DFT results

Q: What does HSE06@PBE give for monoclinic RbH2PO4 [P21/c]?
A: The calculated smallest direct gap is 6.894 eV.

Task: estimate the PBEsol result for Li2CuMn3O8 [R3m].
Answer: density of states within about 0.4 eV of the Fermi level 0.256 states/eV per atom, spin polarisation near the Fermi level 84.31 % and largest spin moment on one atom 2.640 μB

Q: What does optB88-vdW give for NbPCl [P3m1]?
A: The formation energy is -0.73 eV per atom.

Task: estimate the WC result for Ga₂BeO₄ [P2₁/m] (+3.6% equibiaxial strain in (001)).
Answer: volume 11.8 Å³ per atom

Q: What does PBEsol+D3(BJ) give for InPS4 [I-4] (at 1 GPa)?
A: The electron effective mass is 0.39 electron masses.

Q: What does MACE-MPA-0 (machine-learned potential) give for NiAgCu4 [R-3m]?
A: The formation energy is 0.45 eV per atom.

Q: What does PBEsol give for TiSi₆C₇ [R3m] (-1.5% equibiaxial strain in (0001))?
A: The lattice constant a is 3.057 Å, the lattice constant c is 54.08 Å, the density is 3.419 g/cm³, the mean distance to the nearest neighbour is 1.880 Å, the shortest distance from Ti to its first shell of neighbours is 1.965 Å and the longest distance from Ti to its first shell of neighbours is 2.056 Å.

Q: What does MACE-MPA-0+D3(BJ) (machine-learned potential) give for Lu₂MgS₄ [Fd3̄m] (initially I41/amd)?
A: The formation energy is -2.02 eV per atom.

Q: What does LDA give for Zr2SSe2Te [P3m1] (on the lattice of Mo2SSe2Te)?
A: The density of states within about 0.2 eV of the Fermi level is 0.646 states/eV per atom.

Task: estimate the MACE-MPA-0 (machine-learned potential) result for TlAsGe₂N₄ [I4̄] (4 GPa) (remark: doubtful: it relaxed to a cell whose proportions differ from the given one's by over 8%).
Answer: volume 13.9 Å³ per atom

Q: What does r²SCAN+rVV10 give for SnTiSr₂O₆ [I4/m] (+1.6% [100] uniaxial strain) (remark: without LO-TO splitting)?
A: The highest zone-center phonon is 810 cm⁻¹.

Task: estimate the TPSS result for VLaO₃ [Pm3̄m] (remark: not the ground state; doubtful).
Answer: volume 11.9 Å³ per atom
Experimentally, it has a volume of 11.96 Å³/atom (diffraction).

Task: estimate the PBE0@PBE result for AlGa₂PAs₂ [P3m1] (+2.4% [0001] uniaxial strain).
Answer: calculated band gap 2.08 eV

Q: What does PBE give for hexagonal close-packed Rb?
A: The lowest optical phonon at the zone centre (negative if imaginary) is 19.09 cm⁻¹.

Task: estimate the PBE+U result for Fe₃NaF₁₀ [I4̄2m].
Answer: magnetic moment 0.00 μB per atom

Task: estimate the r²SCAN result for BaCaTi2O6 [Fm-3m] (-1.5% biaxial strain in the (111) plane) (remark: doubtful: the result may have an error that comes from the set-up or the analysis).
Answer: electron effective mass 0.60 electron masses

Task: estimate the PBEsol result for tetragonal TiCaO₃ [I4/mcm] (+2.4% biaxial strain in (001), no Poisson relaxation).
Answer: calculated smallest direct gap 2.226 eV
In experiments on unstrained TiCaO3 (orthorhombic perovskite, Pnma), the smallest direct gap is 3.5 eV (Gamma-Gamma, approximate).

Task: estimate the EAM (force field) result for Pt₂PdFe [P4/mmm] (remark: not the ground state).
Answer: elastic constant C44 100.4 GPa, Poisson's ratio (Hill average) 0.370, longitudinal speed of sound in a polycrystal 4.657 km/s, transverse speed of sound in a polycrystal 2.114 km/s and elastic Debye temperature 295.3 K

Task: estimate the PBEsol result for KSbF6 [P42/mcm] (at 5 GPa).
Answer: change in volume -14.06 %

Task: estimate the PBEsol result for CdSe [P6₃/mmc].
Answer: bulk modulus 71 GPa
Measurements on CdSe (P63mc) find a bulk modulus of 53 GPa.

Q: What does PBE give for Zr₂LaNaO₆ [I4̄2m]?
A: The volume is 13.8 Å³ per atom.

Task: estimate the LDA result for PtHfS₂Se₂ [P3m1].
Answer: calculated band gap 0.00 eV

Task: estimate the PBEsol result for NbRuO₄ [Cmmm] (+2.4% [010] uniaxial strain).
Answer: density of states within about 0.2 eV of the Fermi level 0.756 states/eV per atom, energy relative to the unstrained cell 7.275 meV/atom and uniaxial stress, positive in tension 8.641 GPa

Q: What does PBEsol give for Pb2TiSnO6 [Pmm2] (+0.75% biaxial strain in the (001) plane)?
A: The electron effective mass is 0.57 electron masses.